{"compound": "L12 VPt3", "method": "DFT (PBEsol)", "density of states within about 0.2 eV of the Fermi energy [states/eV per atom]": 1.065, "spin polarization ratio near the Fermi energy [%]": 74.41, "shear modulus (VRH average) [GPa]": 123.9, "VRH Young's modulus [GPa]": 323.1, "C11 [GPa]": 392.1, "C12 [GPa]": 214.6}
{"compound": "Ga2Cu", "space_group": "P-3m1, trigonal", "method": "DFT (PBE)", "ΔE_f [eV/atom]": -0.01}
{"compound": "Ga2NAs", "space_group": "Cm", "method": "WC", "density of states within about 0.4 eV of the Fermi energy [states/eV per atom]": 0.072}
{"compound": "GaSb (gallium(III) antimonide)", "system": "2D sheet", "method": "DFT (PBE)", "remark": "without LO-TO splitting", "highest optical phonon frequency at Γ [cm⁻¹]": 246}
{"compound": "ordered GeTe0.5Se0.5", "space_group": "Pmc21, orthorhombic", "method": "DFT (LDA)", "remark": "doubtful: it includes the strain energy of another functional's geometry", "ΔE_f [eV/atom]": -0.09}
{"compound": "InAuO", "space_group": "Cmme, orthorhombic", "method": "DFT (r2SCAN)", "ΔE_f [eV/atom]": -0.35}
{"compound": "AlBN2", "space_group": "P-3m1, trigonal", "system": "P = 3 GPa", "method": "HSE06@PBE", "calculated minimum vertical band gap [eV]": 3.141}
{"compound": "Ga4P3As", "space_group": "P-4m2", "system": "-2.4% biaxial strain in the (001) plane", "method": "DFT (LDA)", "lowest q = 0 optical phonon frequency ν_opt (minus sign if imaginary) [cm⁻¹]": 70.80}
{"compound": "TaW6", "space_group": "Fmmm, orthorhombic", "system": "biaxially strained by -1% in the (010) plane", "method": "DFT (PBE)", "density of states within about 0.2 eV of the Fermi energy [states/eV per atom]": 0.395, "E(ε) − E(0) [meV/atom]": 5.742, "avg. in-plane stress (+ = tension) [GPa]": -5.273}
{"compound": "hcp elemental tin", "method": "r²SCAN+D3(BJ)", "D(E_F) [states/eV per atom]": 0.480, "mean carrier speed at the Fermi energy [10⁵ m/s]": 13.56, "relative energy (diamond lattice taken as zero) [meV/atom]": 209.7}
{"compound": "WC-type tantalum(IV) carbide", "method": "PET-MAD-S 1.6 (machine-learned potential)", "remark": "without LO-TO splitting", "highest optical phonon frequency at Γ [cm⁻¹]": 432}
{"compound": "zinc blende gallium monoarsenide", "space_group": "F-43m, cubic", "method": "HSE06@PBE", "calculated VBM–CBM gap [eV]": 1.25, "lab value": "band gap 1.43 eV (zincblende)"}
{"compound": "B2 nickel monoaluminide", "method": "PET-OMat-S (machine-learned potential)", "relative energy E_rel (reference: Amm2 structure) [meV/atom]": -183.6}
{"compound": "SnSSe", "space_group": "P63mc, hexagonal", "system": "lattice parameters set to WSSe values", "method": "DFT (r2SCAN)", "density of states within about 0.2 eV of the Fermi energy [states/eV per atom]": 0.489}
{"compound": "ZrS2 (zirconium disulphide)", "system": "2D sheet, in-plane ε_xx = ε_yy = -0.75%", "method": "DFT (r2SCAN)", "VBM depth below vacuum [eV]": 6.75}
{"compound": "HfGe5N8", "space_group": "I-4, tetragonal", "method": "HSE06@PBE", "calculated VBM–CBM gap [eV]": 2.76}
{"compound": "Cu4AlSi", "space_group": "P-6m2, hexagonal", "method": "DFT (LDA)", "calculated VBM–CBM gap [eV]": 0.00}
{"compound": "Pt5Ni3Ge2Si6", "space_group": "Pm, monoclinic", "system": "+2.25% strain along [100], no Poisson relaxation", "method": "AM05", "density of states within about 0.4 eV of the Fermi energy [states/eV per atom]": 0.315}
{"compound": "CuSnO3", "space_group": "R32", "method": "vdW-DF-cx", "remark": "doubtful: the run may have ended in a false, metastable or unconverged electronic or spin state", "density of states within about 0.2 eV of the Fermi energy [states/eV per atom]": 0.779, "largest local magnetic moment (spin contribution) [Bohr magnetons]": 0.003}
{"compound": "ordered Sn0.5Ge0.5O2", "space_group": "P2/c, monoclinic", "system": "biaxially strained by -2.4% in the (100) plane", "method": "DFT (r2SCAN)", "unit-cell parameter a [Å]": 4.662, "lattice parameter b [Å]": 5.383, "c lattice constant [Å]": 4.871, "density [g/cm^3]": 6.945, "average nearest-neighbor distance [Å]": 1.886, "minimum first-shell distance around O [Å]": 1.837}
{"compound": "GeHfO4", "space_group": "P21, monoclinic", "method": "DFT (PBE)", "average Hf-site bond length (4 nearest neighbors) [Å]": 1.951}
{"compound": "Li2TeO3", "space_group": "Cc", "method": "DFT (LDA)", "remark": "doubtful", "reciprocal of the direction-averaged inverse hole effective mass [m_e]": 2.246}
{"compound": "CsCuCl3 (caesium copper trichloride)", "space_group": "P63/mmc, hexagonal", "method": "PET-OMat-S (machine-learned potential)", "mean atomic volume [Å³/atom]": 27.9, "lab value": "CsCuCl3 (P6122): volume 26.94 Å³/atom (diffraction)"}
{"compound": "Ga3As3N8", "space_group": "Pm", "method": "PET-OMat-S (machine-learned potential)", "lowest q = 0 optical phonon frequency ν_opt (minus sign if imaginary) [cm⁻¹]": 71.29}
{"compound": "Ge2BiGaTe5", "space_group": "P3m1, trigonal", "method": "PET-MAD-S 1.6 (machine-learned potential)", "remark": "doubtful: it includes the strain energy of another functional's geometry", "ΔE_f [eV/atom]": -0.15}
{"compound": "InAsS2", "space_group": "P-6m2, hexagonal", "method": "hybrid DFT (HSE06)", "calculated VBM–CBM gap [eV]": 0.00}
{"compound": "Na3BiO4", "space_group": "Cmmm, orthorhombic", "system": "biaxially strained by -2.4% in the (001) plane", "method": "DFT (PBEsol)", "unit-cell parameter a [Å]": 6.551, "lattice parameter b [Å]": 9.181, "c lattice constant [Å]": 3.343, "density [g/cm^3]": 5.647, "average nearest-neighbor distance [Å]": 2.200, "minimum first-shell distance around Na [Å]": 2.301}
{"compound": "Cd3In2SiO8", "space_group": "Cm, monoclinic", "method": "DFT (PBE)", "minimum first-shell distance around In [Å]": 2.150, "maximum distance from In to its first-shell neighbors [Å]": 2.459}
{"compound": "Ru2CoSn", "space_group": "P42/mmc", "method": "DFT (PBE)", "remark": "doubtful: it includes the strain energy of another functional's geometry", "ΔE_f [eV/atom]": 0.28}
{"compound": "ordered InSe0.5S0.5", "space_group": "P-3m1, trigonal", "method": "revPBE+D3(BJ)", "mean atomic volume [Å³/atom]": 27.7}
{"compound": "ordered Sn0.3Ge0.4Si0.3", "space_group": "Cm, monoclinic", "method": "DFT (PBEsol)", "remark": "doubtful: it relaxed to a cell whose proportions differ from the given one's by over 8%; without LO-TO splitting", "highest optical phonon frequency at Γ [cm⁻¹]": 402}
{"compound": "TiVO4", "space_group": "Cmmm", "system": "+3% biaxial strain in the (001) plane", "method": "DFT (PBE)", "maximum distance from O to its first-shell neighbors [Å]": 2.102, "lattice strain perpendicular to the (001) planes [%]": -1.500}